DFT results

DFT-r2SCAN predicts that Ba2CrWO6 (space group Fm-3m) has a volume of 12.8 Å³/atom.
r2SCAN+rVV10 predicts that KLi2CuS2 (space group I4mm, no. 107) has a volume of 20.9 Å³/atom.
DFT-r2SCAN gives KFe2S3 (space group Cmcm) a volume of 24.8 Å³/atom. In the lab, it shows a volume of 22.51 Å³/atom (diffraction).
DFT-r2SCAN predicts that NpFe2Si2 (space group I4/mmm, no. 139) has a volume of 15.7 Å³/atom.